Simulation summary

| crystal | functional | softest zone-centre optic mode frequency (r²SCAN+U, negative when imaginary) [1/cm] | r2SCAN+U wavenumber of the highest optical mode at Γ excluding the non-analytical term [1/cm] | wavenumber of the softest cell-doubling mode from r²SCAN+U (negative when imaginary) [1/cm] | largest imaginary phonon frequency (r2SCAN+U, reported as negative, 0 if none) [1/cm] | highest r2SCAN+U phonon frequency [1/cm] | average vibrational frequency from r2SCAN with a Hubbard U correction [1/cm] | observed |
|---|---|---|---|---|---|---|---|---|
| layered CoLiO2 | r²SCAN+U, harmonic | 249 | 616 | 88 | 0 | 712 | 434 | highest zone-centre phonon = 594 cm⁻¹ (powder, Raman mapping) |